Computed values

| Crystal | Symmetry | Case | Method | Remark | ω_max(Γ) [cm-1] | experiment |
|---|---|---|---|---|---|---|
| GaVO4 | P2/c | in the GaTaO4 lattice | MACE-MPA-0 (machine-learned potential) | without LO-TO splitting | 701 | - |
| SrBi2S4 | Cmcm | - | PET-OMat-S (machine-learned potential) | without LO-TO splitting | 280 | - |
| Nb3VC2Si2 | Pm | - | SevenNet-l3i5 (machine-learned potential) | without LO-TO splitting | 601 | - |
| ordered BaSe0.25S0.5Te0.25 | Pmmm | - | DFT-HSE06 | without LO-TO splitting | 196 | - |
| CoNi5 | P-62m | - | SevenNet-0 (machine-learned potential) | without LO-TO splitting | 315 | - |
| Sc2Se3 | Immm | uniaxial strain ∥ [010]: -0.5% | DFT-PBEsol | without LO-TO splitting | 277 | - |
| BaGa3In | I4mm | - | DFT-PBEsol | without LO-TO splitting | 178 | - |
| KLaS2 | R-3m | uniaxially strained by +3% along [1-100], zero transverse strain | PBEsol+D3 | without LO-TO splitting | 235 | - |
| Ti3Mo2Si3C8 | P3m1 | - | DFT-r2SCAN | without LO-TO splitting | 802 | - |
| RaMgPH | P3m1 | (0001) biaxial strain, ε = +0.5% | PET-MAD-S 1.6+D3(BJ) (machine-learned potential) | without LO-TO splitting | 1040 | - |
| ordered Ba0.5Sr0.5HfO3 | Imm2 | - | DFT-HSE06 | without LO-TO splitting | 821 | - |
| Y2Ir3Cu | R-3m | - | MACE-MPA-0 (machine-learned potential) | without LO-TO splitting | 228 | - |
| Cd3ZnO4 | P-43m | -0.5% biaxial strain in the (110) plane | DFT-HSE06 | without LO-TO splitting | 514 | - |
| YHfN | P-6m2 | - | DFT-PBEsol | without LO-TO splitting | 564 | - |
| CaPb2SnTe4 | P4/mmm | -2.4% biaxial strain in the (001) plane | DFT-r2SCAN | without LO-TO splitting | 175 | - |
| HfAu2 | P6/mmm | - | DFT-PBEsol | without LO-TO splitting | 172 | - |
| Mg2GeO4 | Fd-3m | - | DFT-PBEsol | without LO-TO splitting | 743 | highest zone-centre phonon = 777 cm⁻¹ (powder, Raman) |
| SnGe4C | I-4m2 | pressure: 3 GPa | HISS | without LO-TO splitting | 570 | - |
| ordered CdS0.2Se0.8 | I-4 | - | Stillinger-Weber (force field) | without LO-TO splitting | 346 | - |
| LiCu2BiS4 | I-42m | (001) biaxial strain, ε = +1.5% | PET-MAD-S 1.6 (machine-learned potential) | without LO-TO splitting | 369 | - |
| VCr3 | Immm | - | HSE12s | without LO-TO splitting | 366 | - |
| 15R-SiC | - | uniaxial strain ∥ [11-20]: -0.8% | Tersoff (force field) | without LO-TO splitting | 987 | unstrained SiC (15R, R3m): highest zone-centre phonon = 965 cm⁻¹ (Raman) |
| BaFe2PAs | I4mm | uniaxial strain ∥ [100]: +0.75% | DFT-r2SCAN | without LO-TO splitting | 416 | - |
| ordered Mg0.4Cd0.4Hg0.2Te | R3m | (0001) biaxial strain, ε = -3.6% | DFT-PBEsol | without LO-TO splitting | 286 | - |
| Nb2PdC | R-3m | - | DFT-PBEsol | without LO-TO splitting | 670 | - |
| Nb2W3Mo4 | P-3m1 | (0001)-plane biaxial strain: +1%, cell clamped out of plane | DFT-PBEsol | without LO-TO splitting | 244 | - |
| ZrRuRhZn | Pmmm | - | DFT-HSE06 | without LO-TO splitting | 232 | - |
| Cd2SiTe4 | I-42m | - | GAM | without LO-TO splitting | 344 | - |
| VMoSi2C4 | P3m1 | at 4 GPa | DFT-r2SCAN | without LO-TO splitting | 811 | - |
| MgLa2 | Cmcm | - | DFT-PBEsol | without LO-TO splitting | 194 | - |
| LiRhF4 | Cmmm | +2.4% uniaxial strain along [010] | Hartree-Fock+SOC | without LO-TO splitting | 609 | - |
| 2H-BaNiO3 | P6_3/mmc | (0001) biaxial strain, ε = +2% | DFT-r2SCAN | without LO-TO splitting | 641 | - |